Calculated properties

Task: estimate the HSE06 hybrid DFT result for Rh<sub>4</sub>Pt<sub>6</sub>Ni<sub>2</sub>CuAu<sub>3</sub> [P1] (remark: doubtful).
Answer: magnetic moment 0.59 μ_B/atom

Task: estimate the DFT-LDA result for WVTe<sub>4</sub> [Cm] (remark: doubtful: it includes the strain energy of another functional's geometry).
Answer: formation enthalpy -0.15 eV atom⁻¹

Task: estimate the r2SCAN meta-GGA result for CoNi<sub>5</sub> [P-62m] (-2% biaxial strain in the (0001) plane).
Answer: magnetic moment 0.89 μ_B/atom

Task: estimate the DFT-LDA result for PdPtAuZn [I4/mmm].
Answer: volume 14.5 Å^3/atom

Q: What does HSE06 hybrid DFT give for Sr2Ca2SiGe [Imma] (+3% biaxial strain in the (001) plane)?
A: The volume is 32.8 Å^3/atom.

Task: estimate the r2SCAN meta-GGA result for HfNbW2Si2 [Amm2].
Answer: density of states within about 0.2 eV of the Fermi energy 0.408 states/eV per atom

Q: What does DFT (PBEsol) give for SrIr<sub>3</sub>In<sub>2</sub> [P6/mmm]?
A: The frequency of the lowest Γ-point optical mode (negative values denote imaginary frequencies) is -110.9 1/cm.

Task: estimate the HSE06 hybrid DFT result for TaZnTl2 [P4/mmm].
Answer: density of states within about 0.2 eV of the Fermi energy 0.494 states/eV per atom and average Fermi velocity 6.270 10⁵ m/s

Task: estimate the r²SCAN-L result for Ta<sub>8</sub>Co [I4/mmm] (-3% biaxial strain in the (001) plane).
Answer: density of states within about 0.2 eV of the Fermi energy 0.842 states/eV per atom

Q: What does r2SCAN meta-GGA give for Co<sub>5</sub>Cu<sub>2</sub>Ti<sub>7</sub> [P4/mmm]?
A: The density of states within about 0.4 eV of the Fermi energy is 1.125 states/eV per atom.

Task: estimate the optPBE-vdW result for Sc<sub>3</sub>Zn [Pm-3m].
Answer: C<sub>44</sub> 39.13 GPa, Poisson's ratio (Hill) 0.262, polycrystalline longitudinal sound velocity 5.165 km s⁻¹, shear sound speed (polycrystalline) 2.933 km s⁻¹ and θ<sub>D</sub>^el 350.6 K

Task: estimate the EAM (force field) result for Pd4Ag5 [Immm] (-1.5% biaxial strain in the (100) plane).
Answer: strain-induced change in total energy 4.503 meV/atom and half-trace of the in-plane stress tensor (compression negative) -3.069 GPa

Task: estimate the r2SCAN meta-GGA result for ordered Si<sub>0.5</sub>Ge<sub>0.3</sub>Sn<sub>0.2</sub> [Cm] (-0.75% uniaxial strain along [001]).
Answer: volume 23.3 Å^3/atom

Q: What does rev-vdW-DF2 give for Ta<sub>2</sub>SnS<sub>4</sub>Se<sub>2</sub> [P3m1]?
A: The density of states within about 0.2 eV of the Fermi energy is 0.779 states/eV per atom.

Task: estimate the r2SCAN meta-GGA result for KBiSTe [R3m].
Answer: electron effective mass m* 0.20 m_0

Task: estimate the PET-OMat-S (machine-learned potential) result for Fe5Si [P-3m1] (remark: without LO-TO splitting).
Answer: highest phonon wavenumber at q = 0 (without LO–TO splitting) 337 1/cm

Task: estimate the rev-vdW-DF2 result for W2V2STe7 [P3m1].
Answer: volume 24.2 Å^3/atom

Q: What does HSE06 hybrid DFT give for C40 VSi2 [P6222] (+2% uniaxial strain along [0001])?
A: The density of states within about 0.2 eV of the Fermi energy is 0.343 states/eV per atom.

Task: estimate the r2SCAN meta-GGA result for hexagonal GeO<sub>2</sub> (-2% uniaxial strain along [0001]) (remark: doubtful).
Answer: harmonic average of the effective mass of holes over crystal directions 4.195 m_0

Q: What does r2SCAN meta-GGA give for orthorhombic MgSiN<sub>2</sub> (+1.6% uniaxial strain along [001])?
A: The harmonic average of the effective mass of holes over crystal directions is 1.454 m_0, the strain-induced change in total energy is 2.417 meV/atom and the applied uniaxial stress (σ > 0 for tension) is 4.862 GPa.

Task: estimate the r2SCAN meta-GGA result for Y4Al3GaO12 [P-1].
Answer: volume 10.4 Å^3/atom

Task: estimate the r2SCAN meta-GGA result for Sr<sub>2</sub>PbB<sub>3</sub>P<sub>3</sub>O<sub>15</sub> [C2] (+3% uniaxial strain along [100]).
Answer: volume 11.9 Å^3/atom

Task: estimate the r2SCAN meta-GGA result for ScAgO<sub>2</sub> [P6<sub>3</sub>/mmc].
Answer: C<sub>13</sub> 84.16 GPa, C<sub>33</sub> 353.8 GPa, C<sub>44</sub> 10.84 GPa and Poisson's ratio (Hill) 0.369

Task: estimate the r2SCAN meta-GGA result for HfZr<sub>4</sub>Zn [P4/mmm] (-1.5% biaxial strain in the (100) plane).
Answer: density of states within about 0.2 eV of the Fermi energy 1.200 states/eV per atom, strain-induced change in total energy 4.352 meV/atom and half-trace of the in-plane stress tensor (compression negative) -2.298 GPa

Task: estimate the r²SCAN0 result for SbGaO2Se [P4mm] (+0.75% biaxial strain in the (001) plane).
Answer: calculated energy gap 2.36 eV

When AgGaSe2 (I-42d) is measured, the band gap is 1.79 eV (single crystal, 80 K, optical absorption edge).
Task: estimate the DFT-LDA result for chalcopyrite AgGaSe<sub>2</sub> [I-42d].
Answer: calculated energy gap 0.25 eV

Task: estimate the HSE06 hybrid DFT result for Bi<sub>2</sub>InS<sub>4</sub>I [C2/m] (+3% biaxial strain in the (001) plane).
Answer: calculated energy gap 2.00 eV

Task: estimate the DFT (PBEsol) result for Sr<sub>2</sub>Pd<sub>4</sub>As<sub>3</sub> [I-4m2] (+0.5% biaxial strain in the (001) plane).
Answer: volume 20.4 Å^3/atom

Q: What does SOGGA give for MnFe<sub>3</sub>PtNi [Pmm2] (at 2.5 GPa) (remark: doubtful)?
A: The density of states within about 0.2 eV of the Fermi energy is 0.929 states/eV per atom, the spin polarization P close to the Fermi level is -14.34 % and the maximum site-projected spin moment is 2.586 Bohr magnetons.

Task: estimate the DFT (PBEsol) result for a sheet of WS<sub>2</sub> (-0.5% biaxial strain in its plane).
Answer: IP 5.72 eV

Q: What does r2SCAN meta-GGA give for CaTi<sub>2</sub>O<sub>5</sub> [P-1] (remark: doubtful)?
A: The harmonic average of the effective mass of holes over crystal directions is 4.997 m_0.

Q: What does DFT (PBEsol) give for Mo<sub>5</sub>Pt<sub>4</sub>Mn [P4/mmm]?
A: The C<sub>44</sub> is 178.1 GPa, the Poisson's ratio (Hill) is 0.285, the polycrystalline longitudinal sound velocity is 5.736 km s⁻¹, the shear sound speed (polycrystalline) is 3.146 km s⁻¹ and the θ<sub>D</sub>^el is 428.2 K.